Simulation summary

Calculations on Ag6GeMoS8 [Pm] with PET-OMat-S (machine-learned potential) yield a Hill shear modulus of 12.60 GPa, an aggregate Young's modulus Y (VRH) of 34.72 GPa, a Poisson's ratio from the Hill-averaged bulk and shear moduli of 0.378, a polycrystalline longitudinal elastic wave velocity v_l of 3.663 km/s, a transverse sound velocity v_t of the polycrystalline aggregate of 1.623 km/s and a Debye temperature from elastic constants of 191.0 K. Calculations on ordered CdSe0.5Te0.5 [P3m1] with PBE yield a Hill shear modulus of 12.72 GPa, an aggregate Young's modulus Y (VRH) of 34.41 GPa, an elastic stiffness c11 of 56.49 GPa, an elastic stiffness c12 of 31.80 GPa and an elastic stiffness c13 of 27.04 GPa. Calculations on ordered Ta0.5Nb0.5C [P-6] with PET-OMat-S (machine-learned potential) yield a Hill shear modulus of 129.4 GPa, an aggregate Young's modulus Y (VRH) of 332.6 GPa, an elastic stiffness c11 of 394.3 GPa, an elastic stiffness c12 of 193.2 GPa, an elastic stiffness c13 of 140.9 GPa and an elastic stiffness c33 of 600.9 GPa. Calculations on lithium gold oxide (Li3AuO) [Pm-3m] with PW91 yield a Hill shear modulus of 32.75 GPa, an aggregate Young's modulus Y (VRH) of 81.33 GPa, an elastic stiffness c11 of 83.10 GPa, an elastic stiffness c12 of 37.10 GPa and an elastic stiffness c44 of 41.51 GPa. Calculations on InGaAsBi [Pmm2] (on the lattice of InGaAsSb) with PBEsol yield a Hill shear modulus of 19.46 GPa and an aggregate Young's modulus Y (VRH) of 52.64 GPa. Calculations on Co5Cu intermetallic [P-3m1] with MACE-MPA-0 (machine-learned potential) yield a Hill shear modulus of 91.01 GPa, an aggregate Young's modulus Y (VRH) of 235.4 GPa, an elastic stiffness c11 of 343.4 GPa, an elastic stiffness c12 of 132.3 GPa, an elastic stiffness c13 of 98.46 GPa and an elastic stiffness c33 of 364.8 GPa. Calculations on RuAl intermetallic [P2_13] (in the RuSi lattice) with PET-MAD-S 1.6 (machine-learned potential) yield a Hill shear modulus of 99.06 GPa, an aggregate Young's modulus Y (VRH) of 258.6 GPa, an elastic stiffness c11 of 356.8 GPa, an elastic stiffness c12 of 153.9 GPa, an elastic stiffness c44 of 97.50 GPa and a Poisson's ratio from the Hill-averaged bulk and shear moduli of 0.305. In the lab, unstrained RuAl (Pm-3m) shows a shear modulus of 106 GPa (polycrystal, experimental column of Table 8), a Young's modulus of 267 GPa and a Poisson's ratio of 0.28 (polycrystal, experimental column of Table 8). Calculations on La3N3O4Sn2 [Immm] with MACE-MPA-0 (machine-learned potential) yield a Hill shear modulus of 62.04 GPa, an aggregate Young's modulus Y (VRH) of 163.5 GPa, a Poisson's ratio from the Hill-averaged bulk and shear moduli of 0.318, a polycrystalline longitudinal elastic wave velocity v_l of 5.716 km/s, a transverse sound velocity v_t of the polycrystalline aggregate of 2.953 km/s and a Debye temperature from elastic constants of 401.0 K. With PET-OMAD-S (machine-learned potential), we obtain for scandium titanium nitride (ScTi3N4) [Pm-3m] (in the ScIn3N4 lattice) a Hill shear modulus of 88.71 GPa, an aggregate Young's modulus Y (VRH) of 203.2 GPa, an elastic stiffness c11 of 158.9 GPa, an elastic stiffness c12 of 63.90 GPa, an elastic stiffness c44 of 134.6 GPa and a Poisson's ratio from the Hill-averaged bulk and shear moduli of 0.145. With AM05, we obtain for HgMg3S2Se2 [Cmm2] a Hill shear modulus of 14.62 GPa, an aggregate Young's modulus Y (VRH) of 40.11 GPa, a Poisson's ratio from the Hill-averaged bulk and shear moduli of 0.371, a polycrystalline longitudinal elastic wave velocity v_l of 4.199 km/s and a transverse sound velocity v_t of the polycrystalline aggregate of 1.899 km/s. Calculations on potassium palladium carbide (K2PdC2) [P-3m1] (in the Rb2PdC2 lattice) with r2SCAN yield a Hill shear modulus of 13.13 GPa, an aggregate Young's modulus Y (VRH) of 33.71 GPa, an elastic stiffness c11 of 26.09 GPa, an elastic stiffness c12 of 7.55 GPa and an elastic stiffness c13 of 5.55 GPa. Calculations on delta-H2Zr with MACE-MPA-0 (machine-learned potential) (remark: doubtful: the cell is unstable against strain in DFT) yield a Hill shear modulus of 40.75 GPa, an aggregate Young's modulus Y (VRH) of 112.5 GPa, an elastic stiffness c11 of 179.8 GPa, an elastic stiffness c12 of 145.2 GPa, an elastic stiffness c44 of 71.50 GPa and a Poisson's ratio from the Hill-averaged bulk and shear moduli of 0.380. Calculations on wurtzite ZnO [P63mc] with PBE+D3(BJ) yield a Hill shear modulus of 38.28 GPa, an aggregate Young's modulus Y (VRH) of 105.1 GPa, an elastic stiffness c11 of 191.9 GPa, an elastic stiffness c12 of 118.1 GPa and an elastic stiffness c13 of 104.0 GPa. When it is measured, the shear modulus is 45.6 GPa (polycrystal, 298 K, density 5700 kg/m3, read from graph), the Young's modulus is 120 GPa (303 K), the C11 is 209.7 GPa (single crystal), the C12 is 117.7 GPa (wurtzite, 298 K) and the C13 is 105.1 GPa (zincite, single crystal, 298 K). With r2SCAN, we obtain for rock-salt BaS [Fm-3m] a Hill shear modulus of 26.33 GPa, an aggregate Young's modulus Y (VRH) of 65.94 GPa, an elastic stiffness c11 of 99.53 GPa, an elastic stiffness c12 of 16.74 GPa and an elastic stiffness c44 of 19.29 GPa. With PET-OMat-S (machine-learned potential), we obtain for TiTaCoAl intermetallic [Pmmm] a Hill shear modulus of 49.95 GPa, an aggregate Young's modulus Y (VRH) of 134.9 GPa, a Poisson's ratio from the Hill-averaged bulk and shear moduli of 0.350, a polycrystalline longitudinal elastic wave velocity v_l of 4.965 km/s, a transverse sound velocity v_t of the polycrystalline aggregate of 2.386 km/s and a Debye temperature from elastic constants of 324.6 K. With PET-OMat-S (machine-learned potential), we obtain for Ge2Ni3RuSi2 [Pm] a Hill shear modulus of 73.12 GPa and an aggregate Young's modulus Y (VRH) of 190.6 GPa.